Simulation summary

We ran HSE06+D3 on ScBr2I (C2/m) and found that its a-axis lattice constant is 6.763 Å, its cell length b is 12.26 Å, its c-axis length is 6.960 Å, its ρ_calc is 3.963 g/cc, its average nearest-neighbor distance ⟨d_NN⟩ is 2.707 Å and its β (conventional cell) is 105.6 deg.
We ran HSE06+D3 on AlAsSiSe (P3m1) (uniaxial strain ∥ [11-20]: +1%) and found that its a-axis lattice constant is 3.709 Å, its c-axis length is 8.133 Å, its ρ_calc is 3.560 g/cc, its average nearest-neighbor distance ⟨d_NN⟩ is 2.405 Å, its shortest Al–X distance (X in the first shell) is 2.420 Å and its longest center-to-vertex distance in the Al coordination polyhedron is 2.426 Å.
When LaPbO2Br (I4mm) ((001) biaxial strain, ε = +2%) is calculated with r2SCAN, the a-axis lattice constant is 4.184 Å, the c-axis length is 12.95 Å, the ρ_calc is 6.712 g/cc, the average nearest-neighbor distance ⟨d_NN⟩ is 2.586 Å, the shortest Pb–X distance (X in the first shell) is 2.398 Å and the longest center-to-vertex distance in the Pb coordination polyhedron is 2.398 Å.
We ran r2SCAN+D3(BJ) on SnPt2Se6 (P-3m1) (+0.5% biaxial strain in the (0001) plane) and found that its a-axis lattice constant is 3.775 Å, its c-axis length is 16.64 Å, its ρ_calc is 7.947 g/cc, its average nearest-neighbor distance ⟨d_NN⟩ is 2.581 Å, its shortest Se–X distance (X in the first shell) is 2.519 Å and its longest center-to-vertex distance in the Se coordination polyhedron is 2.700 Å.
When SrTiF5 (C2/c) (3 GPa) is calculated with r2SCAN, the a-axis lattice constant is 8.797 Å, the cell length b is 6.377 Å, the c-axis length is 7.892 Å, the ρ_calc is 3.722 g/cc, the average nearest-neighbor distance ⟨d_NN⟩ is 2.006 Å and the shortest Sr–X distance (X in the first shell) is 2.387 Å.
We ran r2SCAN on RbCdIrBr4Cl2 (C2) ((100) biaxial strain, ε = +3.6%) and found that its a-axis lattice constant is 6.469 Å, its cell length b is 12.28 Å, its c-axis length is 7.799 Å, its ρ_calc is 4.244 g/cc, its average nearest-neighbor distance ⟨d_NN⟩ is 2.561 Å and its shortest Rb–X distance (X in the first shell) is 3.243 Å.
We ran r2SCAN on Sc2CuAgSn2S6 (Cm) and found that its a-axis lattice constant is 13.52 Å, its cell length b is 3.790 Å, its c-axis length is 10.15 Å, its ρ_calc is 4.414 g/cc, its average nearest-neighbor distance ⟨d_NN⟩ is 2.440 Å and its β (conventional cell) is 91.43 deg.
We ran r2SCAN on RhSi2 (I4/mcm) and found that its a-axis lattice constant is 5.618 Å, its c-axis length is 5.337 Å, its ρ_calc is 6.273 g/cc, its average nearest-neighbor distance ⟨d_NN⟩ is 2.422 Å and its average distance between Rh and its 10 nearest neighbours is 2.552 Å.
We ran r2SCAN on TiNbCr4 (F-43m) and found that its a-axis lattice constant is 6.866 Å, its ρ_calc is 7.157 g/cc and its average nearest-neighbor distance ⟨d_NN⟩ is 2.567 Å.
When ZrMo2O8 (C2/c) (+2% uniaxial strain along [100]) is calculated with r2SCAN, the a-axis lattice constant is 11.71 Å, the cell length b is 7.806 Å, the c-axis length is 7.487 Å, the ρ_calc is 4.749 g/cc, the average nearest-neighbor distance ⟨d_NN⟩ is 1.828 Å and the shortest Mo–X distance (X in the first shell) is 1.683 Å. Experiment gives ZrMo2O8 (C2/c) a = 11.424, b = 7.93, c = 7.461 Å (single crystal, 293 K, single-crystal X-ray diffraction, on the paper's own axes). Experiment gives unstrained ZrMo2O8 (monoclinic, C2/c) a density of 4.771 g/cm³ (powder, X-ray density, X-ray diffraction).
We ran HSE06 on CdP2 (Pna2_1) ((001) biaxial strain, ε = -1.2%) and found that its a-axis lattice constant is 9.820 Å, its cell length b is 5.374 Å, its c-axis length is 5.267 Å, its ρ_calc is 4.167 g/cc, its average nearest-neighbor distance ⟨d_NN⟩ is 2.291 Å and its shortest P–X distance (X in the first shell) is 2.166 Å. Experiment gives CdP2 (Pna21) a = 9.9, b = 5.408, c = 5.171 Å (diffraction, on the paper's own axes). Experiment gives unstrained CdP2 (α, Pna21) a density of 4.19 g/cm³ (single crystal, directly measured density).
When VCr3B2 (Fmm2) is calculated with r2SCAN, the a-axis lattice constant is 4.292 Å, the cell length b is 7.320 Å, the c-axis length is 7.275 Å, the ρ_calc is 6.641 g/cc, the average nearest-neighbor distance ⟨d_NN⟩ is 2.180 Å and the shortest B–X distance (X in the first shell) is 2.146 Å.
When Na2Li2CaP2 (R-3m) is calculated with r2SCAN, the a-axis lattice constant is 4.390 Å, the c-axis length is 24.53 Å, the ρ_calc is 1.970 g/cc, the average nearest-neighbor distance ⟨d_NN⟩ is 2.729 Å, the shortest P–X distance (X in the first shell) is 2.535 Å and the longest center-to-vertex distance in the P coordination polyhedron is 2.535 Å.
When Y2In (P6_3/mmc) is calculated with PBEsol, the a-axis lattice constant is 5.328 Å, the c-axis length is 6.650 Å, the ρ_calc is 5.944 g/cc and the average nearest-neighbor distance ⟨d_NN⟩ is 3.159 Å. Experimentally, Y2In (P63/mmc) has a = 5.36, c = 6.765 Å (powder).
When NaInSe2 (R-3m) is calculated with PBEsol, the a-axis lattice constant is 3.972 Å, the c-axis length is 20.90 Å, the ρ_calc is 5.158 g/cc and the average nearest-neighbor distance ⟨d_NN⟩ is 2.823 Å. Measurements on NaInSe2 (R-3m) find a = 3.972, c = 20.89 Å (powder, X-ray diffraction).
When YAlO2S (P4mm) is calculated with r2SCAN, the a-axis lattice constant is 3.648 Å, the c-axis length is 5.473 Å, the ρ_calc is 4.102 g/cc and the average nearest-neighbor distance ⟨d_NN⟩ is 2.049 Å.